Calculated properties

1. MgZnAl4O8 (F-43m), -3% [001] uniaxial strain: GGA-PBE density 3.998 g/cm^3, average nearest-neighbor distance ⟨d_NN⟩ 1.915 Å, shortest center-to-vertex distance in the Mg coordination polyhedron 1.956 Å, distance from magnesium to the furthest atom in its first coordination sphere 1.956 Å, mean lateral strain ε_lat 1.093 %
2. Sr2HfNbO6 (P4/mmm): GGA-PBEsol density 6.744 g/cm^3, average nearest-neighbor distance ⟨d_NN⟩ 2.190 Å, a-axis length 4.053 Å, lattice parameter c 8.133 Å, mean distance between the niobium site and the 6 closest atoms 2.021 Å
3. Cs2NaInF6 (Fm-3m): GGA-PBEsol density 4.925 g/cm^3, average nearest-neighbor distance ⟨d_NN⟩ 2.330 Å, a-axis length 8.871 Å, mean distance between the indium site and the 6 closest atoms 2.097 Å; vs measured: density = 4.87 g/cm³ (K2NaCrF6 type, X-ray density), a = 8.905 Å (diffraction)
4. Al (Im-3m): r2SCAN meta-GGA density 2.778 g/cm^3, average nearest-neighbor distance ⟨d_NN⟩ 2.757 Å, a-axis length 3.183 Å, min. NN distance for Al 2.757 Å; vs measured: Al (cubic, Fm-3m): density = 2.7 g/cm³ (293 K)